Crystal; Space group; measured; Functional; Remark; Calculated band gap [eV]
N2S3Cl; #2; -; HSE06; -; 1.72
RbAuBr3; #12; -; HSE06; -; 1.10
CsMnZrAsS2; #63; -; r2SCAN+rVV10; -; 0.53
CsSmZnTe3; #63; -; HSE06; 4f levels left out; 2.08
Pb2ThF8; P4/mmm; -; HSE06; -; 5.63
LiWF4; #65; -; r2SCAN+U; -; 3.24
cesium hexafluorosilicate; #225; -; r2SCAN0; -; 10.69
zirconium dibromide; #160; -; r2SCAN+rVV10; -; 0.81
IrTe6Cl3; #167; -; HSE06; -; 0.56
CsTaN2; #122; CsTaN2 (Fd-3m): band gap 2.2 eV (powder, diffuse reflectance); HSE06; -; 3.20
CsMo2Se2; #187; -; r2SCAN; -; 0.00
zinc germanium nitride; #26; ZnGeN2 (Pna21): band gap 3.4 eV (direct); HSE06; -; 2.75